Simulation summary

Compound; Space group; Case; Theory; Remark; Result; measured
HgPdF4; I4/mcm; temperature: 300; Boltzmann equation in PET-MAD, on a structure that the potential relaxed and DFT didn't; -; "mean LTC at 300 K (phonon Boltzmann equation, machine-learned force field) 2.01 W m-1 K-1; lattice thermal conductivity along the most conductive direction at 300 K from the Boltzmann transport equation with a machine-learned potential 2.23 W m-1 K-1; lowest directional lattice thermal conductivity at 300 K from the Boltzmann transport equation with a machine-learning interatomic potential 1.90 W m-1 K-1; anisotropy factor κ_lat(max)/κ_lat(min) at T = 300 K from the BTE with MLIP force constants 1.17; directionally averaged lattice thermal conductivity κL of the isotopically pure crystal at 300 K from the phonon BTE with an ML potential 2.01 W m-1 K-1; average phonon broadening relative to mode frequency at 300 K from the BTE with a machine-learning force field 5.8 %"; -
SrPd2Zn3 intermetallic; P6/mmm; -; r²SCAN; -; "mass density 7.51 g/cc; cohesion energy 2.96 eV/atom; DOS at the Fermi level 0.42 per eV per atom"; -
calcium titanium oxide Ca2TiO4; Pbam; no spin; r²SCAN; -; enthalpy of formation -3.34 eV/atom; -
titanium hydride Ti4H3; I-43d; -; r²SCAN; -; "maximum local magnetic moment 0.45 μ_B; μ_0M_s 0.00 T; magnitude of the spin polarization at the Fermi level 0.0 %; energetic preference for ferromagnetism over the lowest-lying alternative ordering -6 meV per magnetic atom"; -
CuSi2P3; Imm2; -; HSE06+D3; -; "computed Eg^dir 0.21 eV; mass density 3.40 g/cc; signed distance to the hull of all other phases (positive above) 7 meV atom⁻¹"; -
hafnium oxysulfide; P213; -; r²SCAN; -; "hole effective mass in the heaviest direction 1.28 m_0; energy separation to the next band at the valence band maximum 0.00 eV; smallest vertical gap to the next band up among states near the conduction band edge 0.00 eV; minimum energy spacing between the highest and second-highest valence bands near the band edge 0.00 eV"; -
CsCr2NS2; Pmm2; -; r²SCAN+rVV10; -; effective mass of electrons 1.30 m_0; -
AlSbI6; R-3; -; r²SCAN+rVV10; -; "mass density 5.19 g/cc; signed distance to the hull of all other phases (positive above) 108 meV atom⁻¹; cohesion energy 2.35 eV/atom"; AlSbI6 (monoclinic): density 4.39 g/cm³ (calculated from X-ray cell)
tetragonal SiS2; I-42d; -; HSE06 with spin-orbit coupling where it matters; -; effective mass of electrons 0.48 m_0; -
cesium bismuth titanium oxide CsBiTi2O6; P4/mmm; -; PBE; -; net magnetization 0.00 μB/atom; -
CaSbO2I; I4mm; -; r²SCAN+rVV10; -; "mass density 5.30 g/cc; signed distance to the hull of all other phases (positive above) 38 meV atom⁻¹; cohesion energy 4.46 eV/atom"; -
WSBr4; I4; -; HSE06 with spin-orbit coupling; -; "uniaxial spin fraction at the CB edge (HSE06) 50 %; CB-edge spin splitting Δc from HSE06 60 meV; Eg (HSE06+SOC) 2.10 eV; VBM spin splitting (HSE06) 63 meV; linear spin-splitting coefficient at the conduction band minimum (HSE06) 0.29 eV Å; overall weight of one spin axis in the CB-edge spin texture with the HSE06 hybrid functional 50 %"; -
holmium palladium germanide HoPd5Ge; P4/mmm; -; PBEsol; -; "mean linear thermal expansion coefficient at 300 K (full QHA, PBEsol) 11.1 10⁻⁶/K; absolute ratio of negative- to positive-Grüneisen mode contributions to thermal expansion at 300 K (PBEsol) 0.0 %"; -
Cs3BN2; P21/c; -; r²SCAN+rVV10; -; volume per atom 25.6 Å^3/atom; -
strontium rhodium boride SrRh2B2; Fddd; -; r²SCAN; -; net magnetization 0.00 μB/atom; -
PbPO3F; P31; -; r²SCAN; -; computed bandgap 5.08 eV; -
Cs2KBi; P63/mmc; -; r²SCAN+rVV10; -; enthalpy of formation -0.53 eV/atom; -
LiCa2Pt2; Immm; -; phonons alone in PBEsol, at 300 K; -; electron mean free path at 300 K 22.8 nm; -
Na2ZnGaH2; P4mm; -; r²SCAN; -; enthalpy of formation -0.08 eV/atom; -
ThSe2Cl2; P-1; -; r²SCAN+rVV10; -; volume per atom 30.2 Å^3/atom; -
pyrite-type ruthenium ditelluride; -; -; r²SCAN; -; "high-frequency relative permittivity 17.81; wavenumber of the softest optical phonon 105 1/cm; wavenumber of the highest vibrational mode at the Brillouin zone center with TO–LO splitting 260 1/cm; maximum principal refractive index n_max 4.22; average Ru BEC -5.28 e"; -
ordered GaI0.5Br0.5; Amm2; -; r²SCAN+D4; -; computed bandgap 1.57 eV; -
zinc diselenite; Pbcn; -; r²SCAN; -; computed Kane energy at the minimum direct band gap 0.00 eV; -
ordered In0.5Al0.5N; Pna21; -; r²SCAN; -; "high-frequency relative permittivity 5.50; min ω_opt(Γ) 110 1/cm; wavenumber of the highest vibrational mode at the Brillouin zone center with TO–LO splitting 801 1/cm; mean wavenumber of the polar vibrational modes 426 1/cm"; -
Ge5Te4I2; Cm; -; HSE06; -; computed bandgap 1.01 eV; -
RbScF4; P4/mmm; -; r²SCAN; -; "high-frequency relative permittivity 2.07; wavenumber of the softest optical phonon 6 1/cm; wavenumber of the highest vibrational mode at the Brillouin zone center with TO–LO splitting 621 1/cm; maximum principal refractive index n_max 1.45; max. principal BEC of Sc 3.68 e"; -
SmNbO4; C2/c; -; r²SCAN; 4f moments left out; net magnetization 0.00 μB/atom; -
ordered GeAs0.5P1.5; Pnma; -; r²SCANh; -; enthalpy of formation -0.01 eV/atom; -
ZrNb3 intermetallic; Fm-3m; -; PBEsol; -; "electron-phonon-coupling-weighted log-average phonon energy 10.5 meV; defect-free London length λL 46 nm; ξ0 (clean limit) 6 nm; superconducting gap variation over the Fermi surface 12 %; λ⟨ω²⟩ 420 meV²"; -
potassium platinum phosphide K2PtP2; Cmcm; -; r²SCAN+rVV10; -; "mass density 4.17 g/cc; signed distance to the hull of all other phases (positive above) 272 meV atom⁻¹; cohesion energy 3.40 eV/atom; DOS at the Fermi level 0.38 per eV per atom"; -
yttrium zirconium nickel hydride YZrNi2H6; Amm2; -; r²SCAN; -; volume per atom 8.5 Å^3/atom; -
sodium bismuth sulfide; Cccm; -; HSE06; -; computed bandgap 1.36 eV; NaBiS2 (alloy, Fm-3m): band gap 1.4 eV (nanostructure, optical absorption)